- Nb$_{5}$Ru$_{3}$ [P4/mmm, tetragonal], neutral niobium antisite on the ruthenium site (site 2 of 2), 32-atom cell: PBEsol density of states N(E) averaged over approximately E$_{F}$ ± 0.4 eV 0.968 states/eV per atom
- AlB2-type B$_{2}$Y, barium atom occupying an yttrium lattice site, 1 in 8: WC density of states N(E) averaged over approximately E$_{F}$ ± 0.4 eV 0.427 states/eV per atom
- Au$_{3}$Mn$_{4}$RhSb$_{4}$ [P$\bar{4}$3m, cubic]: LDA density of states N(E) averaged over approximately E$_{F}$ ± 0.4 eV 0.397 states/eV per atom, largest local spin magnetic moment μ$_{spin}$ 3.879 Bohr magnetons, magnetocrystalline anisotropy per atom (positive favours an easy axis over an easy plane) 0.000 meV per atom, MAE density (easy axis if positive) 0.000 MJ/m³, μ$_{orb}$ of the most magnetic element 0.040 Bohr magnetons
- Ca$_{2}$Si$_{2}$SrZn$_{2}$ [R$\bar{3}$m, rhombohedral], neutral strontium antisite on the calcium site, 28-atom cell: r²SCAN density of states N(E) averaged over approximately E$_{F}$ ± 0.4 eV 0.394 states/eV per atom
- Au$_{2}$InNi [P4/mmm, tetragonal], copper atom occupying a gold lattice site, 1 in 16: LDA density of states N(E) averaged over approximately E$_{F}$ ± 0.4 eV 0.476 states/eV per atom
- ScPd9Ag2 [P4/mmm], Au substituting for Ag, 1 in 8: PBEsol density of states N(E) averaged over approximately E$_{F}$ ± 0.4 eV 0.876 states/eV per atom
- PdGaAl [I4mm], Zn substituting for Ga, 1 in 9: HISS density of states N(E) averaged over approximately E$_{F}$ ± 0.4 eV 0.191 states/eV per atom
- ordered NiSe$_{0.5}$S$_{1.5}$ [P$\bar{3}$m1, trigonal]: r2SCAN+D3(BJ) density of states N(E) averaged over approximately E$_{F}$ ± 0.4 eV 0.395 states/eV per atom
- Ge2BiGaTe5 [R3m], neutral Ge-on-Bi antisite, 36-atom cell: rVV10 (remark: doubtful) density of states N(E) averaged over approximately E$_{F}$ ± 0.4 eV 0.415 states/eV per atom
- ordered In$_{0.625}$Ga$_{0.375}$Te [I4/mmm, tetragonal]: revTPSS density of states N(E) averaged over approximately E$_{F}$ ± 0.4 eV 0.409 states/eV per atom
- NbS$_{3}$SeW [P3m1, trigonal], antimony atom occupying a sulfur lattice site (site 2 of 6), 1 in 24: BEEF-vdW (remark: doubtful: the cells may differ in a second way, such as a distortion that only some of them made, so their differences needn't come from the stated change) density of states N(E) averaged over approximately E$_{F}$ ± 0.4 eV 0.469 states/eV per atom
- MnCoGe [P31m]: HSE06 density of states N(E) averaged over approximately E$_{F}$ ± 0.4 eV 0.153 states/eV per atom, spin polarisation near the Fermi level 67.00 %, largest local spin magnetic moment μ$_{spin}$ 3.831 Bohr magnetons; vs expt.: MnCoGe (hexagonal Ni2In-type, P63/mmc): ordered moment = 2.4 μB (for Mn, NMR)
- ordered W$_{0.125}$Mo$_{0.875}$ [P4/mmm, tetragonal], neutral tungsten vacancy defect, 32-atom cell: mBEEF (remark: doubtful) density of states N(E) averaged over approximately E$_{F}$ ± 0.4 eV 0.588 states/eV per atom
- Al$_{8}$Hf$_{3}$Nb [R3m, rhombohedral]: r²SCAN density of states N(E) averaged over approximately E$_{F}$ ± 0.4 eV 0.393 states/eV per atom
- ordered Hf$_{0.375}$Zr$_{0.375}$Ti$_{0.25}$N [Cm, monoclinic], neutral titanium vacancy defect (site 2 of 2), 48-atom cell: r2SCAN+D3(BJ)-ATM density of states N(E) averaged over approximately E$_{F}$ ± 0.4 eV 0.311 states/eV per atom
- PtCu3 [Pm-3m], Si substituting for Pt, 1 in 8: HSE12s density of states N(E) averaged over approximately E$_{F}$ ± 0.4 eV 0.189 states/eV per atom